## GeMgS<sub>3</sub> (space group No. 148)
HSE06@PBE results
calculated smallest direct gap: 1.916 eV

## cadmium magnesium sulfide CdMgS<sub>2</sub> (space group No. 160)
PBEsol results
shear modulus (Hill average): 17.38 GPa
Young's modulus (Hill average): 47.57 GPa
elastic constant C11: 90.33 GPa
elastic constant C12: 49.13 GPa
elastic constant C13: 42.52 GPa

## cubic AsB (space group No. 216), at a pressure of 5 GPa
PBEsol results
volume: 13.2 Å³/atom
experiment: AsB (F-43m) at ambient pressure: volume 13.63 Å³/atom (diffraction)

## CN<sub>2</sub>Nb<sub>2</sub>W (space group No. 187)
WC results
density of states within about 0.2 eV of the Fermi level: 0.268 states/eV per atom